Relaxed structures from a DFT study of Ce on Zr's site in PbZrO3 (Pbam)

They can include metastable forms and reference structures, such as a clean host or a free molecule. Learned potentials proposed many of the starting structures, and made any amorphous part.

A periodic cell (CeO48Pb16Zr15, charge +3, net moment 1 μB), relaxed in HSE06 with forces of up to 0.29 eV/Å left:
80
Lattice="-5.9157 0 8.2202 5.9157 0 8.2202 0 11.8259 0" pbc="T T T"
O -0.289 9.101 1.851
Ce 1.406 4.598 2.064
O -0.154 5.976 2.244
O 0.143 0.23 2.326
Pb -1.887 4.447 3.998
O -1.26 1.821 4.088
O 1.528 4.003 4.142
O -1.705 7.792 4.108
O 1.293 10.115 4.124
Pb 1.153 1.329 4.235
Pb 1.823 7.53 4.15
Pb -1.14 10.194 4.215
O -2.958 5.902 5.847
O 2.917 5.921 5.794
O -0.012 0.036 5.894
O -3.045 0.069 6.149
Zr -1.557 1.477 6.139
Zr 1.378 4.455 6.146
O -0.06 5.895 6.147
Zr -1.459 7.395 6.142
O 2.907 0.036 6.152
Zr 4.314 1.466 6.155
O -0.228 9.034 6.246
Zr 1.514 10.367 6.22
O -2.819 3.074 6.394
O 3.159 3.148 6.363
O 2.755 8.748 6.367
O -3.128 8.793 6.429
O 0.105 2.875 6.497
Pb -4.734 1.28 7.769
Pb -1.681 4.499 7.88
Pb 4.737 10.277 8.129
O -1.233 1.127 8.236
Pb 1.102 1.534 8.23
Pb 4.082 4.294 8.233
O 1.79 4.697 8.235
O -4.173 4.801 8.165
O -1.788 7.149 8.224
O 4.085 7.127 8.21
Pb 1.737 7.421 8.174
Pb -4.169 7.555 8.177
Pb -1.298 10.321 8.191
O 1.106 10.561 8.232
O -4.705 10.707 8.235
O 4.801 1.491 8.302
O -3.675 2.263 9.923
O -2.604 3.176 9.966
O 0.193 2.789 10.126
O -3.269 8.674 10.098
O 2.624 8.663 10.079
O 3.261 3.113 10.153
O -0.334 9.095 10.19
Zr -1.533 1.313 10.281
Zr 4.282 1.302 10.315
Zr 1.36 4.466 10.265
Zr -1.457 7.379 10.264
Zr 4.407 7.455 10.251
Zr 1.466 10.331 10.266
Zr -4.422 10.384 10.28
O 0.002 5.961 10.417
O 2.939 11.751 10.356
O -2.733 11.499 10.469
O 0.029 0.039 10.585
O -2.936 5.935 10.738
O 2.902 5.931 10.654
Pb 1.756 7.361 12.219
Pb -1.269 10.27 12.154
Pb 1.068 1.613 12.268
O -1.383 1.724 12.341
O 1.618 4.116 12.311
O -1.685 7.792 12.348
O 1.308 10.063 12.333
Pb -1.746 4.511 12.54
O -0.112 5.851 14.154
O 0.009 0.068 14.322
Zr 1.502 10.324 14.31
Zr 1.394 4.487 14.363
Zr -1.441 7.388 14.391
O 0.204 2.81 14.479
O -0.147 8.963 14.701

A periodic cell (CeO48Pb16Zr15, charge -2), relaxed in HSE06:
80
Lattice="-5.9157 0 8.2202 5.9157 0 8.2202 0 11.8259 0" pbc="T T T"
O 0.06 2.788 1.683
O 0.244 6.274 1.947
O -0.283 9.143 1.917
Zr -1.431 7.372 2.035
Ce 1.494 4.396 2.267
O 0.091 0.058 2.473
Pb 1.84 7.558 3.992
O -1.311 1.805 4.123
Pb -1.796 4.379 4.137
O -1.515 7.636 4.116
O 1.289 9.995 4.112
Pb -1.142 10.227 4.065
Pb 1.101 1.369 4.161
O 0.661 4.396 4.242
O 0.087 0.067 5.769
O -2.816 5.853 5.873
O 3.063 5.861 5.922
O 2.98 11.793 6.003
Zr 1.462 4.437 6.078
O -2.906 11.774 6.055
Zr -1.531 1.427 6.183
Zr 4.376 1.42 6.184
Zr -1.378 7.352 6.207
O -3.164 8.713 6.16
O 2.776 8.73 6.241
Zr 1.552 10.323 6.177
Zr -4.368 10.351 6.182
O 0.163 6.077 6.35
O -0.219 9.075 6.342
O -2.809 3.018 6.417
O 0.149 2.855 6.529
O 3.102 3.005 6.471
Pb -1.778 4.309 8.14
O -1.151 1.036 8.211
O 4.693 1.036 8.213
Pb -4.738 1.585 8.203
Pb 1.189 1.609 8.239
O -4.073 4.847 8.156
O 1.802 4.756 8.229
Pb 1.697 7.226 8.17
O -1.76 7.321 8.242
O 4.166 7.285 8.201
Pb -1.19 10.231 8.219
Pb 4.699 10.214 8.208
O -4.718 10.562 8.227
O 1.199 10.578 8.214
Pb 4.099 4.321 8.29
Pb -4.281 7.214 8.252
O -2.786 2.902 9.787
O 0.129 2.911 9.978
O 3.061 2.97 10.003
O -0.258 9.133 10.125
O 0.224 6.108 10.197
O 2.734 8.694 10.226
Zr -1.512 1.406 10.267
Zr 4.378 1.425 10.272
Zr 1.414 4.465 10.305
Zr -1.355 7.368 10.265
O -3.197 8.698 10.272
Zr 1.553 10.341 10.264
Zr -4.371 10.357 10.26
O -2.892 11.749 10.405
O 3.054 11.707 10.424
O 3.143 5.784 10.475
O 0.136 0.101 10.607
O -2.76 5.923 10.626
Pb 1.108 1.41 12.346
O -1.28 1.782 12.332
O 1.626 4.178 12.33
O -1.506 7.767 12.334
O 1.278 10.024 12.335
Pb -1.14 10.2 12.337
Pb -1.82 4.358 12.42
Pb 1.898 7.537 12.425
O 0.096 0.083 14.062
Zr 1.388 4.483 14.358
Zr -1.411 7.36 14.374
O 0.227 6.148 14.466
O -0.238 9.094 14.537
O 0.149 2.893 14.709

A periodic cell (CeO48Pb16Zr15, charge -2), relaxed in HSE06 with forces of up to 0.10 eV/Å left:
80
Lattice="-5.9157 0 8.2202 5.9157 0 8.2202 0 11.8259 0" pbc="T T T"
O -0.012 2.745 1.603
O 0.263 6.366 1.93
O -0.312 9.177 1.905
Zr -1.437 7.384 2.042
Ce 1.467 4.39 2.181
O 0.084 0.063 2.482
Pb 1.832 7.511 3.98
Pb 1.083 1.379 4.149
O -1.317 1.822 4.129
O -1.494 7.648 4.118
O 1.269 9.983 4.109
Pb -1.151 10.235 4.052
Pb -1.746 4.386 4.162
O 0.761 4.326 4.319
O 0.085 0.079 5.76
O -2.801 5.858 5.831
O 3.086 5.824 5.869
O 2.966 11.787 5.966
O -2.917 11.785 6.057
Zr -1.532 1.427 6.196
Zr 4.355 1.41 6.17
Zr 1.441 4.442 6.16
Zr -1.386 7.361 6.205
O -3.158 8.719 6.155
O 2.761 8.717 6.229
Zr -4.37 10.349 6.182
Zr 1.54 10.318 6.165
O -0.228 9.084 6.349
O -2.797 3.03 6.415
O 3.086 3.01 6.447
O 0.173 6.096 6.394
O 0.126 2.865 6.605
O -4.03 4.911 8.105
O -1.138 0.999 8.216
O 4.661 1.008 8.191
Pb -4.769 1.558 8.187
Pb -1.744 4.308 8.169
O -1.768 7.338 8.245
Pb 1.675 7.257 8.189
O 4.145 7.289 8.198
Pb -1.208 10.22 8.217
Pb 4.675 10.219 8.2
O -4.728 10.569 8.226
O 1.198 10.572 8.21
Pb 1.186 1.579 8.265
Pb 4.128 4.315 8.296
O 1.831 4.8 8.257
Pb -4.306 7.253 8.259
O -2.747 2.873 9.742
O 0.137 2.912 9.994
O 3.051 2.966 9.992
O -0.26 9.143 10.125
O 0.228 6.099 10.235
O 2.719 8.688 10.246
Zr -1.517 1.39 10.265
Zr 4.366 1.423 10.269
Zr 1.442 4.461 10.308
Zr -1.357 7.367 10.267
O -3.212 8.686 10.276
Zr 1.546 10.339 10.262
Zr -4.384 10.351 10.264
O -2.902 11.742 10.422
O 3.044 11.697 10.425
O 3.168 5.778 10.502
O 0.143 0.099 10.616
O -2.694 5.914 10.697
Pb 1.113 1.404 12.341
O -1.281 1.789 12.328
O 1.629 4.168 12.33
O -1.488 7.774 12.339
O 1.273 10.024 12.339
Pb -1.134 10.198 12.335
Pb -1.723 4.394 12.413
Pb 1.893 7.533 12.416
O 0.089 0.086 14.057
Zr 1.42 4.478 14.364
O 0.187 6.105 14.417
Zr -1.423 7.368 14.375
O -0.232 9.084 14.548
O 0.127 2.914 14.692

A periodic cell (CeO48Pb16Zr15, charge -4), relaxed in HSE06 with forces of up to 0.12 eV/Å left:
80
Lattice="-5.9157 0 8.2202 5.9157 0 8.2202 0 11.8259 0" pbc="T T T"
O -0.041 2.853 1.507
O -0.26 9.077 1.941
Zr -1.424 7.391 2.045
Zr -1.477 1.419 2.096
Ce 1.502 4.337 2.091
O 0.207 6.22 2.052
O -0.001 11.771 2.322
Pb 1.755 7.466 3.972
Pb -1.073 10.378 4.021
O -1.433 1.754 4.119
Pb 1.94 2.07 4.142
O -1.545 7.658 4.122
O 1.314 10 4.111
O 0.758 4.212 4.234
Pb -1.782 4.339 4.151
O 3.06 5.782 5.82
O -2.864 5.868 5.809
O -0.032 11.73 5.933
Zr -1.437 1.419 6.137
O -2.932 11.813 6.104
Zr 4.305 1.428 6.232
Zr 1.507 4.37 6.162
O 0.126 5.996 6.25
Zr -1.36 7.349 6.187
O -3.174 8.703 6.198
Zr 1.532 10.347 6.159
Zr -4.359 10.368 6.173
O 3.124 11.601 6.161
O 2.703 8.648 6.28
O -2.797 3.053 6.367
O -0.158 8.961 6.381
O 0.045 2.925 6.717
O 3.158 3.006 6.906
Pb -1.654 4.31 8.018
Pb -4.74 1.521 8.092
O -4.122 4.934 8.114
O -1.155 0.994 8.228
O 4.699 0.971 8.214
Pb -4.245 7.347 8.205
O -1.824 7.266 8.243
Pb 1.698 7.346 8.166
O 4.13 7.269 8.2
Pb 4.676 10.316 8.227
Pb -1.188 10.357 8.155
O -4.704 10.49 8.217
O 1.212 10.533 8.229
O 1.76 4.84 8.268
Pb 1.185 1.573 8.363
Pb 4.168 4.332 8.406
O -2.759 2.906 9.43
O 0.071 2.939 10.023
O 3.052 2.996 10.039
O -0.288 9.123 10.148
Zr -1.592 1.446 10.234
O -3.282 8.609 10.233
O 2.713 8.703 10.212
Zr 1.4 4.503 10.296
O 0.16 6.122 10.283
Zr -1.405 7.396 10.272
Zr -4.381 10.383 10.27
Zr 1.53 10.361 10.272
O -2.802 11.631 10.277
O 3.022 11.738 10.391
O 0.136 0.142 10.543
O 3.071 5.842 10.573
O -2.767 5.842 10.755
O 1.603 4.163 12.325
O -1.58 7.802 12.332
O 1.279 10.095 12.338
Pb 1.083 1.408 12.351
O -1.3 1.641 12.353
Pb -1.749 4.378 12.386
Pb 1.917 7.465 12.395
Pb -1.14 10.227 12.373
O 0.111 0.104 14.136
Zr 1.392 4.495 14.356
O 0.159 6.125 14.364
Zr -1.449 7.379 14.364
O -0.272 9.097 14.497
O 0.118 2.898 14.659

A periodic cell (CeO48Pb16Zr15, charge -4), relaxed in HSE06:
80
Lattice="-5.9157 0 8.2202 5.9157 0 8.2202 0 11.8259 0" pbc="T T T"
O -0.093 2.807 1.48
O -0.289 9.122 1.938
O 0.208 6.325 2.041
Zr -1.442 7.407 2.045
Zr -1.483 1.412 2.097
Ce 1.469 4.383 2.118
O 0.014 11.798 2.337
Pb 1.772 7.483 3.944
Pb -1.079 10.377 4.025
O -1.44 1.752 4.123
O -1.564 7.678 4.122
O 1.304 10.003 4.106
Pb 1.764 1.986 4.17
Pb -1.79 4.333 4.16
O 0.643 4.196 4.316
O 3.044 5.801 5.825
O -2.856 5.87 5.777
O -0.022 11.736 5.925
Zr -1.436 1.411 6.148
O 3.091 11.66 6.097
O -2.917 11.795 6.115
Zr 4.385 1.393 6.231
Zr 1.454 4.428 6.163
Zr -1.382 7.368 6.189
O -3.176 8.697 6.212
Zr 1.538 10.347 6.152
Zr -4.354 10.36 6.179
O 0.119 6.03 6.296
O 2.719 8.668 6.276
O -2.782 3.045 6.383
O -0.169 8.978 6.369
O 0.072 2.891 6.721
O 3.148 2.981 6.717
Pb -1.692 4.297 8.074
O -4.064 4.942 8.073
Pb -1.181 10.335 8.142
O 4.698 0.934 8.201
O -1.13 0.966 8.232
Pb -4.723 1.536 8.162
Pb -4.258 7.328 8.21
O -1.821 7.268 8.244
Pb 1.706 7.346 8.172
O 4.128 7.258 8.197
Pb 4.678 10.295 8.238
O -4.708 10.508 8.222
O 1.215 10.529 8.22
Pb 1.225 1.583 8.328
O 1.773 4.816 8.257
Pb 4.151 4.287 8.354
O -2.723 2.875 9.543
O 0.109 2.919 10.008
O 3.031 2.972 9.992
Zr -1.525 1.415 10.232
O -3.264 8.64 10.242
O 2.697 8.696 10.196
O -0.282 9.141 10.156
Zr 1.406 4.495 10.295
O 0.18 6.12 10.26
Zr -1.39 7.39 10.267
Zr -4.382 10.389 10.27
Zr 1.533 10.354 10.268
O -2.833 11.683 10.328
O 3.029 11.716 10.378
O 0.164 0.137 10.559
O 3.075 5.838 10.56
O -2.725 5.911 10.785
Pb 1.116 1.413 12.341
O 1.583 4.141 12.319
O -1.547 7.824 12.339
O 1.295 10.088 12.342
O -1.301 1.668 12.35
Pb -1.793 4.36 12.407
Pb 1.912 7.456 12.389
Pb -1.133 10.196 12.36
O 0.138 0.102 14.123
Zr 1.393 4.493 14.352
O 0.167 6.125 14.383
Zr -1.444 7.378 14.363
O -0.261 9.094 14.504
O 0.141 2.89 14.697

A periodic cell (CeO48Pb16Zr15, charge +4), relaxed in HSE06:
80
Lattice="-5.9157 0 8.2202 5.9157 0 8.2202 0 11.8259 0" pbc="T T T"
O -0.005 8.821 1.632
O 0.257 2.517 1.945
Ce 1.375 4.478 2.022
Zr -1.455 7.492 2.082
O -0.216 5.911 2.42
O -0.515 11.384 2.656
Pb -1.673 4.49 4.006
Pb 1.206 1.582 4.077
O -1.26 1.834 4.121
O -1.535 8.256 4.106
O 1.325 9.988 4.138
O 1.674 4.038 4.179
Pb 1.817 7.421 4.243
Pb -0.938 10.333 4.495
O -2.872 5.91 5.601
O -2.498 11.396 5.69
O 0.15 0.015 5.796
O 3.026 5.868 5.909
O 0.048 5.994 5.948
Zr -1.487 1.494 6.115
Zr -4.316 10.352 6.1
O 3.228 11.711 6.058
Zr 4.443 1.545 6.191
Zr 1.417 4.476 6.181
Zr -1.454 7.365 6.167
Zr 1.704 10.432 6.232
O -0.257 9.135 6.314
O 0.126 2.849 6.402
O -2.834 2.966 6.433
O -3.228 8.669 6.392
O 2.757 8.688 6.355
O 3.084 2.981 6.472
Pb 4.151 4.356 8.133
O -4.052 4.823 8.103
O -1.244 1.134 8.203
Pb -4.705 1.468 8.19
Pb 1.195 1.564 8.194
Pb -1.734 4.309 8.162
O 4.168 7.131 8.248
O -1.685 7.154 8.185
Pb 1.817 7.51 8.215
Pb 4.717 10.245 8.224
Pb -1.175 10.258 8.235
O 1.254 10.664 8.243
O -4.735 10.755 8.159
O 4.755 1.047 8.269
O 1.712 4.689 8.261
Pb -4.16 7.494 8.251
O 3.252 3.147 10.047
O -2.64 3.162 10.047
O -3.05 8.86 10.048
O 2.831 8.875 9.998
O 0.299 2.666 10.127
O -0.128 8.996 10.087
Zr -1.678 1.378 10.207
Zr 4.325 1.45 10.341
Zr 1.478 4.462 10.271
Zr -1.39 7.354 10.272
Zr -4.43 10.272 10.272
Zr 1.484 10.342 10.329
O -3.252 0.148 10.373
O -0.038 5.818 10.498
O -2.968 6.011 10.627
O -0.156 11.794 10.665
O 2.488 0.414 10.786
O 2.874 5.942 10.79
Pb 0.94 1.498 11.962
Pb -1.751 4.435 12.232
O -1.298 1.854 12.317
O 1.533 3.607 12.336
O -1.573 7.731 12.346
O 1.246 9.968 12.34
Pb 1.634 7.359 12.437
Pb -1.199 10.158 12.359
O 0.524 0.436 13.819
O 0.156 6.007 14.15
Zr 1.444 4.371 14.355
Zr -1.372 7.339 14.405
O -0.226 9.124 14.539
O 0.013 3.043 14.814

A periodic cell (CeO48Pb16Zr15, charge -4), relaxed in HSE06:
80
Lattice="-5.9157 0 8.2202 5.9157 0 8.2202 0 11.8259 0" pbc="T T T"
Ce 1.27 4.329 1.852
O -0.118 8.917 1.902
Zr -1.405 7.366 2.102
O -0.151 11.7 2.119
O 0.026 6.047 2.582
O -0.082 2.789 2.691
Pb 1.716 7.236 4.04
O -1.994 1.662 4.119
O -1.771 7.774 4.097
O 1.391 10.127 4.097
O 1.831 4.096 4.19
Pb -1.433 4.136 4.283
Pb -1.181 10.325 4.337
Pb 1.444 1.718 4.368
O 2.902 6.025 5.742
O 0.059 0.075 5.829
O -0.061 2.918 5.838
O -2.912 5.905 5.763
O 0.047 5.908 5.966
O -2.632 11.451 6.015
O 3.088 11.665 6.04
Zr -1.401 7.305 6.137
Zr -1.543 1.399 6.169
Zr 4.414 1.461 6.15
O -0.263 9.043 6.215
Zr 1.57 10.377 6.157
Zr -4.395 10.514 6.224
O 2.765 2.692 6.296
Zr 1.639 4.484 6.267
O -3.276 8.641 6.277
O -2.909 3.005 6.43
O 2.795 8.761 6.416
Pb -4.589 1.706 8.008
O -3.998 5.02 8.086
O 4.662 1.3 8.184
O -1.216 1.385 8.19
O 1.008 4.142 8.205
Pb -1.634 4.382 8.168
O -1.726 7.178 8.165
O 4.334 7.213 8.206
Pb -4.151 7.631 8.227
O -4.684 10.264 8.214
O 1.198 10.523 8.177
Pb 4.252 4.534 8.284
Pb 1.881 7.569 8.328
Pb -1.119 10.301 8.349
Pb 1.416 1.735 8.402
Pb 4.758 10.305 8.455
O 3.037 3.024 9.851
O 2.878 8.856 9.943
O -3.016 8.839 10.05
O 0 8.836 9.953
O -2.532 3.229 10.08
O -3.067 0.094 10.191
O 2.798 0.114 10.236
Zr 1.461 4.472 10.247
O 2.917 5.914 10.188
Zr -1.504 1.407 10.279
Zr 4.423 1.46 10.257
O -0.116 5.773 10.309
Zr -1.404 7.396 10.28
Zr -4.374 10.405 10.32
Zr 1.517 10.398 10.302
O 0.308 2.616 10.359
O -0.174 11.618 10.421
O -2.956 6.012 10.674
Pb -1.796 4.418 12.05
O -1.599 1.663 12.296
Pb 1.407 1.744 12.313
O 1.65 4.101 12.282
O -1.505 7.734 12.294
O 1.433 10.067 12.319
Pb -1.224 10.359 12.549
Pb 1.758 7.579 12.607
O -0.057 11.759 13.995
O 0.053 5.998 14.251
Zr -1.425 7.41 14.348
O 0.092 2.878 14.392
Zr 1.447 4.519 14.381
O -0.204 9.039 14.4

A periodic cell (CeO48Pb16Zr15, charge -4), relaxed in HSE06 with forces of up to 0.18 eV/Å left:
80
Lattice="-5.9157 0 8.2202 5.9157 0 8.2202 0 11.8259 0" pbc="T T T"
Ce 1.27 4.393 1.893
O -0.12 8.933 1.893
Zr -1.414 7.382 2.107
O -0.171 11.677 2.13
O -0.082 2.71 2.707
O -0.006 6.126 2.689
O -2.018 1.645 4.118
Pb 1.727 7.281 4.052
O -1.791 7.822 4.101
O 1.379 10.136 4.098
O 1.865 4.074 4.243
Pb -1.42 4.119 4.252
Pb -1.177 10.325 4.328
Pb 1.441 1.736 4.356
O -2.897 5.895 5.71
O 2.922 6.045 5.728
O 0.041 0.06 5.827
O -0.066 2.918 5.831
O 0.068 5.925 5.991
Zr -1.396 7.298 6.129
O -2.711 11.517 6.068
O 3.099 11.669 6.057
Zr -1.527 1.407 6.166
Zr 4.414 1.462 6.158
O -0.266 9.044 6.202
Zr -4.397 10.44 6.203
Zr 1.571 10.386 6.162
O 2.794 2.699 6.349
Zr 1.657 4.502 6.289
O -3.291 8.614 6.274
O -2.942 2.958 6.42
O 2.791 8.765 6.401
Pb -4.633 1.683 8.012
O -3.981 5.006 8.006
Pb -1.654 4.342 8.142
O 4.712 1.295 8.199
O -1.228 1.387 8.192
O 0.968 4.093 8.211
O -1.739 7.188 8.161
O 4.329 7.222 8.201
Pb -4.13 7.587 8.234
O -4.681 10.336 8.21
O 1.189 10.515 8.173
Pb 4.206 4.571 8.292
Pb 1.895 7.556 8.298
Pb -1.131 10.301 8.342
Pb 1.403 1.724 8.397
Pb 4.762 10.322 8.458
O 3.034 3.011 9.842
O -0.009 8.846 9.932
O 2.868 8.851 9.936
O -3.017 8.85 10.043
O -2.488 3.223 10.077
O -3.068 0.104 10.212
O 2.793 0.095 10.225
Zr 1.457 4.462 10.228
O 2.919 5.915 10.21
Zr -1.496 1.407 10.284
Zr 4.404 1.443 10.274
O -0.104 5.783 10.31
Zr -1.392 7.4 10.278
Zr -4.373 10.411 10.314
Zr 1.511 10.386 10.291
O 0.321 2.596 10.361
O -0.183 11.603 10.405
O -2.933 6.047 10.692
Pb -1.789 4.419 12.042
O -1.569 1.662 12.316
Pb 1.405 1.717 12.306
O 1.645 4.082 12.258
O -1.479 7.777 12.288
O 1.414 10.045 12.309
Pb 1.776 7.542 12.555
Pb -1.209 10.361 12.558
O -0.017 11.773 14.05
O 0.056 6.006 14.213
Zr 1.451 4.527 14.336
Zr -1.418 7.412 14.337
O 0.108 2.879 14.431
O -0.206 9.044 14.401

A periodic cell (CeO48Pb16Zr15, charge +2), relaxed in DD-RSH-CAM with forces of up to 0.19 eV/Å left:
80
Lattice="-5.9157 0 8.2202 5.9157 0 8.2202 0 11.8259 0" pbc="T T T"
O 0.218 2.629 1.919
Ce 1.443 4.242 2.032
O -0.5 5.501 2.025
Zr -1.434 7.411 2.034
O -0.242 9.136 2.004
O 0.564 6.474 2.067
O 0.032 11.789 2.47
Pb -1.188 10.296 3.85
Pb -1.889 4.174 4.04
Pb 1.083 1.263 4.115
O -1.294 1.741 4.14
O 1.867 4.52 4.141
O -1.571 7.562 4.13
Pb 1.819 7.707 4.146
O 1.381 10.047 4.123
O 0.035 11.823 5.904
O -3 6.031 6.021
O 2.986 11.82 5.992
Zr 1.432 4.47 6.129
Zr -4.285 10.35 6.144
O -2.949 0.039 6.227
Zr 4.389 1.403 6.165
Zr -1.519 1.455 6.166
O 3.204 3.114 6.214
Zr -1.379 7.383 6.158
O 2.808 8.732 6.247
Zr 1.574 10.402 6.175
O 0.193 2.873 6.322
O -2.74 3.114 6.277
O 0.015 5.899 6.29
O -2.99 8.819 6.342
O 2.981 5.937 6.448
O -0.078 8.938 6.448
Pb -4.787 1.349 7.986
Pb 4.122 4.384 7.956
Pb -1.597 4.494 7.993
Pb -4.121 7.359 7.965
Pb 1.868 7.416 7.968
Pb -1.07 10.325 8.056
O -1.13 1.298 8.235
O 4.675 1.256 8.221
Pb 1.198 1.764 8.205
O 1.703 4.326 8.246
O -3.978 4.763 8.216
O 4.311 7.521 8.227
Pb 4.785 10.064 8.16
O -4.704 10.504 8.229
O 1.267 10.57 8.233
O -1.801 7.093 8.304
O -0.103 9.005 10.134
Zr -1.512 1.403 10.247
Zr 4.379 1.445 10.248
O 0.297 2.747 10.225
O 3.174 3.079 10.344
O -2.551 3.186 10.262
Zr 1.394 4.532 10.26
O -0.182 5.809 10.297
Zr -1.294 7.519 10.261
O -3.175 8.589 10.264
O 2.89 8.828 10.313
Zr -4.326 10.323 10.252
Zr 1.598 10.366 10.268
O -2.956 11.823 10.353
O 2.801 6.055 10.451
O 2.982 11.824 10.475
O 0.019 0 10.655
Pb 1.213 1.523 12.085
O -1.273 1.762 12.342
O 1.629 4.292 12.348
O -1.722 7.361 12.29
Pb 1.952 7.371 12.27
Pb -1.644 4.105 12.361
O 1.343 10.143 12.357
Pb -0.995 10.441 12.412
O 0.033 0.012 14.191
Zr -1.348 7.34 14.325
Zr 1.457 4.434 14.392
O -0.009 5.865 14.455
O -0.12 8.966 14.466
O 0.173 2.877 14.636

A periodic cell (CeO48Pb16Zr15, charge +1, net moment 1 μB), relaxed in DD-RSH-CAM with forces of up to 0.11 eV/Å left:
80
Lattice="-5.9157 0 8.2202 5.9157 0 8.2202 0 11.8259 0" pbc="T T T"
O 0.241 2.623 1.816
Ce 1.352 4.346 2.038
O -0.221 9.119 1.96
O -0.683 5.293 2.082
O 0.845 6.648 2.131
Zr -1.249 7.285 2.077
O 0.031 11.794 2.485
Pb -1.103 10.235 3.93
Pb 1.113 1.281 4.128
O -1.297 1.786 4.122
Pb -1.864 4.218 4.054
O 1.828 4.435 4.149
O -1.555 7.594 4.097
O 1.358 10.007 4.119
Pb 1.787 7.587 4.34
O 0.039 0.004 5.864
O -2.98 5.994 5.871
O 2.989 11.814 5.949
O 0.007 5.909 6.142
O -2.928 0.015 6.186
Zr 4.389 1.409 6.171
Zr -1.519 1.453 6.155
O 3.191 3.077 6.212
Zr 1.423 4.498 6.173
Zr -1.395 7.35 6.201
Zr -4.287 10.351 6.15
Zr 1.591 10.376 6.185
O 2.989 5.928 6.27
O -3.019 8.806 6.299
O 2.846 8.774 6.291
O 0.192 2.859 6.352
O -2.756 3.084 6.357
O -0.122 8.965 6.387
Pb -4.762 1.421 8.042
Pb -1.076 10.326 8.048
Pb -1.679 4.337 8.121
Pb -4.135 7.439 8.126
O 4.702 1.224 8.204
O -1.141 1.275 8.229
Pb 1.185 1.733 8.22
Pb 4.071 4.319 8.191
O -4.004 4.831 8.188
O 4.362 7.402 8.245
Pb 4.763 10.053 8.225
O -4.707 10.523 8.222
O 1.239 10.594 8.216
O 1.712 4.391 8.254
O -1.818 7.079 8.279
Pb 1.986 7.482 8.343
O -2.596 3.197 10.125
O -3.104 8.686 10.113
O 2.885 8.833 10.122
O -0.059 8.967 10.067
O 0.279 2.763 10.172
O 3.219 3.104 10.22
Zr -1.533 1.427 10.261
Zr 4.393 1.427 10.26
Zr 1.343 4.539 10.289
O -0.188 5.833 10.303
Zr -1.308 7.542 10.254
Zr -4.314 10.329 10.259
Zr 1.6 10.393 10.279
O -2.986 0.036 10.378
O 2.979 0.014 10.428
O 2.764 6.102 10.377
O 0.014 0.017 10.636
Pb 1.142 1.529 12.148
O -1.283 1.813 12.329
O 1.634 4.23 12.32
O -1.755 7.407 12.268
Pb 1.979 7.413 12.314
O 1.364 10.113 12.333
Pb -1.725 4.17 12.524
Pb -1.017 10.393 12.496
O 0.023 0.002 14.08
O 0.018 5.875 14.32
Zr -1.37 7.313 14.343
Zr 1.46 4.463 14.382
O -0.152 8.994 14.442
O 0.192 2.861 14.608

A periodic cell (CeO48Pb16Zr15), relaxed in DD-RSH-CAM:
80
Lattice="-5.9157 0 8.2202 5.9157 0 8.2202 0 11.8259 0" pbc="T T T"
O -0.192 8.995 1.841
O 0.213 2.665 1.903
Ce 1.387 4.492 2.041
Zr -1.46 7.423 2.069
O -0.149 5.942 2.247
O -0.044 11.768 2.372
Pb 1.082 1.484 4.026
Pb -1.885 4.428 4.003
O -1.311 1.741 4.111
O -1.681 7.756 4.121
O 1.309 10.038 4.115
O 1.716 4.026 4.197
Pb 1.895 7.487 4.21
Pb -1.096 10.314 4.174
O -2.94 5.911 5.77
O 2.983 5.9 5.849
O 0.003 11.81 5.866
O 0.031 5.93 6.044
O 2.975 11.808 6.049
Zr -1.541 1.442 6.148
Zr 4.37 1.434 6.149
O -2.93 11.801 6.069
Zr 1.407 4.456 6.181
Zr -1.405 7.338 6.153
Zr -4.364 10.402 6.156
Zr 1.552 10.405 6.165
O 2.728 8.714 6.313
O -0.218 9.003 6.329
O 0.176 2.843 6.406
O -2.77 3.058 6.364
O 3.168 3.076 6.416
O -3.182 8.726 6.365
O -4.077 4.713 8.12
O -1.183 1.254 8.22
O 4.716 1.254 8.215
Pb -4.796 1.525 8.152
Pb 1.131 1.602 8.22
Pb -1.779 4.249 8.152
Pb 4.08 4.262 8.209
O 1.784 4.644 8.233
O -1.762 7.204 8.214
O 4.133 7.22 8.216
Pb -4.079 7.582 8.206
Pb 1.815 7.561 8.204
Pb -1.138 10.19 8.205
Pb 4.784 10.213 8.218
O 1.194 10.521 8.214
O -4.724 10.556 8.218
O -2.663 3.088 10.028
O 0.25 2.784 10.112
O 3.198 3.108 10.099
O -3.139 8.764 10.069
O 2.736 8.75 10.068
O -0.198 9.005 10.09
Zr -1.557 1.405 10.267
Zr 4.352 1.405 10.275
Zr 1.389 4.49 10.27
Zr -1.408 7.367 10.285
Zr -4.384 10.37 10.287
Zr 1.523 10.38 10.286
O -3.019 0.035 10.387
O 2.902 0.015 10.387
O -0.022 5.901 10.387
O 2.913 5.928 10.638
O -0.014 11.815 10.585
O -2.918 5.967 10.682
Pb 1.081 1.548 12.239
O -1.317 1.779 12.326
O 1.651 4.092 12.306
O -1.628 7.747 12.349
O 1.295 10.049 12.34
Pb -1.846 4.398 12.368
Pb 1.856 7.416 12.38
Pb -1.086 10.267 12.377
O 0.01 0.007 14.118
O 0.024 5.92 14.242
Zr 1.42 4.451 14.347
Zr -1.388 7.339 14.396
O 0.184 2.842 14.573
O -0.212 9.01 14.568
